First-principles data

NiCuSb$_2$ [P$\bar{3}$m1]
functional: DFT (LDA)
density of states within about 0.2 eV of the Fermi level: 0.383 states/eV per atom
mean Fermi velocity: 7.344 10⁵ m/s

GeSi$_2$N$_4$ [P2$_1$/m], neutral Si-on-Ge antisite (Si$_{Ge}$), relative to the pure elements, supercell of 28 atoms
functional: DFT-PBEsol
formation energy: -2.42 eV

ordered Ta$_{0.5}$Nb$_{0.5}$C [P4/mmm]
functional: DFT-PBEsol
volume: 11.0 Å³ per atom

La$_4$O$_2$Se$_3$S [Pmc2$_1$]
functional: DFT-PBEsol
formation energy: -2.62 eV per atom

ordered CdS$_{0.75}$Se$_{0.25}$ (010) [Cm], 4.2 Å thick
functional: PBE0@PBE
calculated band gap: 3.89 eV

GeSiO4 [I-4]
functional: DFT-PBE
formation energy: -2.09 eV per atom

WC-type NbN (11$\bar{2}$0), 8.9 Å thick
functional: DFT-PBE
surface energy: 2.86 J/m²

ThTe$_2$I$_2$ [C2/m]
functional: r²SCAN+D3(BJ)
formation energy: -1.33 eV per atom

Bi2Sb2SeTe5 [Pm]
functional: PBE+D3(BJ)
lattice constant a: 7.415 Å
lattice constant b: 4.285 Å
lattice constant c: 10.27 Å
density: 7.218 g/cm³
mean distance to the nearest neighbour: 3.034 Å
β of the conventional cell: 103.7 °

BiI$_3$ [P$\bar{3}$1m], atomically thin sheet, 2 monolayers
functional: PBE+D3(BJ)
electron affinity: 3.99 eV

Heusler ScCu$_2$In
functional: DFT-PBE
lattice constant a: 6.430 Å
density: 7.169 g/cm³
mean distance to the nearest neighbour: 2.784 Å
shortest distance between two atoms: 2.784 Å
expt.: a = 6.362 Å (MnCu2Al type)

AuBr, atomically thin sheet
functional: WC
ionization potential: 5.22 eV

In3PAs2 [Imm2], (010) surface, 19.2 Å film
functional: DFT-PBEsol
surface energy: 0.56 J/m²

Y$_4$In$_3$Cu [Im$\bar{3}$m]
functional: SevenNet-l3i5 (machine-learned potential)
transverse speed of sound in a polycrystal: 1.659 km/s
elastic Debye temperature: 188.6 K

Pt$_3$CuAl$_4$ [R3], neutral Al monovacancy (V$_{Al}$) (next to 2 Cu and 5 Pt), 32-atom supercell
functional: r²SCAN+SOC
remark: doubtful
density of states within about 0.4 eV of the Fermi level: 0.152 states/eV per atom

Li$_2$VAlO$_4$, (100)-oriented slab, roughly 10 angstroms thick, using the ordered phase's crystallographic axes, outermost vanadium atoms replaced by cobalt
functional: HSE03
calculated band gap: 0.38 eV

Sb$_2$FeGaO$_6$ [R3], Sb-site Ge (Ge$_{Sb}$) (site 2 of 2), 1 out of 6
functional: DFT-PBE
net spin moment of the cell: 14 μB
largest spin moment on one atom: 3.927 μB

PdNi$_3$ (110) [Pmmm], 6.2 Å thick
functional: DFT-PBEsol
density of states within about 0.2 eV of the Fermi level: 1.817 states/eV per atom
spin polarisation near the Fermi level: -82.88 %
largest spin moment on one atom: 0.785 μB

Ta$_2$NbC$_3$ [P$\bar{3}$m1]
functional: DFT (LDA)
lowest optical phonon at the zone centre (negative if imaginary): 111.8 cm⁻¹

Na$_3$Sb [Cmcm], neutral Sb self-interstitial (Sb$_{i}$), -1.2% biaxial strain in the (11$\bar{2}$0) plane, 32-atom supercell
functional: PBE0
largest spin moment on one atom: 0.128 μB

BiSb$_3$Te$_6$, atomically thin sheet
functional: DFT-PBE
calculated band gap: 0.78 eV

ordered Sr$_{0.25}$Ca$_{0.75}$ [Pm$\bar{3}$m]
functional: DFT-PBE
density of states within about 0.4 eV of the Fermi level: 1.211 states/eV per atom
shear modulus (Hill average): 7.67 GPa
Young's modulus (Hill average): 19.76 GPa
energy of mixing from Sr and Ca in the Fm-3m structure: 14.22 meV/atom
Poisson's ratio (Hill average): 0.287
longitudinal speed of sound in a polycrystal: 3.669 km/s

GaAlO$_3$ [Cm]
functional: PBE+D3(BJ)
calculated widest gap near the Fermi level: 3.214 eV
calculated gap between filled and empty levels: 3.214 eV
expt.: GaAlO3 (alloy, R-3c): band gap 6.45 eV (film, XPS energy-loss onset)

fluorite-type Al2Cu [Fm-3m]
functional: DFT-PBE
density of states within about 0.4 eV of the Fermi level: 0.276 states/eV per atom

anatase HfO2 [I41/amd]
functional: DFT-PBEsol
calculated band gap: 4.39 eV
expt.: HfO2 (monoclinic, P21/c): band gap 5.7 eV

Cd$_2$Hg$_2$Zn$_4$P$_4$BrCl$_3$ [Fmm2]
functional: DFT-PBEsol
formation energy: -0.41 eV per atom

rock-salt ScP [Fm-3m], Zr substituting for Sc, 25% Zr
functional: DFT (LDA)
density of states within about 0.4 eV of the Fermi level: 0.223 states/eV per atom

Ga4Al2SbAs5 [Cm]
functional: HSE06@PBE
calculated band gap: 0.88 eV

Al$_2$Se$_2$ClBr [Pmm2], Br-site S (S$_{Br}$), (001) biaxial strain ε$_∥$ = -1.2% (ordered-cell indexing), 1 of 4 sublattice sites
functional: r²SCAN+D3(BJ)
remark: doubtful: it includes the strain energy of another functional's geometry
substitution energy: 1.46 eV

ZrSe2, Hf substituting for Zr in a sheet, 1 in 12
functional: DFT-PBEsol
lattice constant a: 3.638 Å
height between the outermost atoms: 3.367 Å
mean distance from the doped site to its 6 nearest neighbours: 2.678 Å
change in area per atom: -0.104 %

IrNiSi$_2$ (100) [Pmn2$_1$], 7.0 Å thick
functional: DFT (LDA)
density of states within about 0.2 eV of the Fermi level: 0.513 states/eV per atom

ordered Mg$_{0.25}$Zn$_{0.75}$O [Pm]
functional: DFT-r2SCAN
mean distance from Mg to its 4 nearest neighbours: 1.963 Å